- wurtzite aluminum nitride in P63mc, under 2 GPa pressure: PET-OMat-S (machine-learned potential) (remark: without LO-TO splitting) highest phonon wavenumber at q = 0 (without LO–TO splitting) 712 cm⁻¹; vs lab value: AlN (F-43m): highest zone-centre phonon 646 cm⁻¹ (film, infrared spectroscopic ellipsometry)
- Ga2Ni in P-3m1: GGA-PBE wavenumber of the lowest-lying optical phonon at the Brillouin zone centre (negative if imaginary) 60.88 cm⁻¹
- hcp cadmium in P63/mmc: r²SCAN cell volume per atom 21.8 Å³/atom; vs lab value: volume 21.59 Å³/atom (diffraction)
- GeMg2O6Si in R3: BLYP+D3(BJ) cell volume per atom 9.5 Å³/atom
- zinc-blende beryllium selenide in F-43m: PET-OMAD-S (machine-learned potential) lattice thermal conductivity at 300 K, averaged over x, y and z 110.0 W/mK, isotropic average of the lattice thermal conductivity tensor at 300 K in the absence of isotopic disorder 241.0 W/mK
- CuNiSn in P3m1: r²SCAN basal-plane ρλ 8.202 10⁻¹⁶ Ω m², ρ × λ parallel to the c axis 8.968 10⁻¹⁶ Ω m²
- AuLi in P63/mmc: RPBE computed bandgap energy 0.00 eV
- In2La in P63/mmc: DFT-LDA ΔE_f -0.57 eV/atom
- Zr2CN in R3m: r²SCAN electronic density of states near the Fermi level (within about 0.2 eV) 0.359 states/eV per atom, mean magnitude of the group velocity on the Fermi surface 4.762 10⁵ m/s, ħω_p (directional average) 3.948 eV, intraband plasma frequency ω_p (E ∥ ab) 3.834 eV, Drude plasma energy ħω_p along the c axis 4.166 eV, (ρλ)_avg over directions 16.84 10⁻¹⁶ Ω m²
- C2MoV in R-3m: SCAN electronic density of states near the Fermi level (within about 0.2 eV) 0.547 states/eV per atom, mean magnitude of the group velocity on the Fermi surface 5.346 10⁵ m/s
- AgCu2Sb in P-6m2: r²SCAN cell volume per atom 17.8 Å³/atom
- ordered CdS0.5Se0.5 in P-6m2: HSE computed bandgap energy 0.72 eV
- Ir2Sb in Fm-3m: r²SCAN electronic density of states near the Fermi level (within about 0.2 eV) 0.312 states/eV per atom, mean magnitude of the group velocity on the Fermi surface 10.40 10⁵ m/s, isotropic shear modulus μ (Hill approximation) 71.02 GPa, E_Hill 192.2 GPa, elastic stiffness constant C11 326.6 GPa, elastic stiffness constant C12 164.0 GPa
- Mg2O3Zn in P-3m1: GGA-PBEsol ΔE_f -2.35 eV/atom
- T2-MgAl2C2 in P-3m1: PBE+D3(BJ) hole effective mass m_h* harmonically averaged over directions 0.612 m₀
- Cl3FNa4 in Pm-3m: PBE+D3(BJ) cell volume per atom 19.8 Å³/atom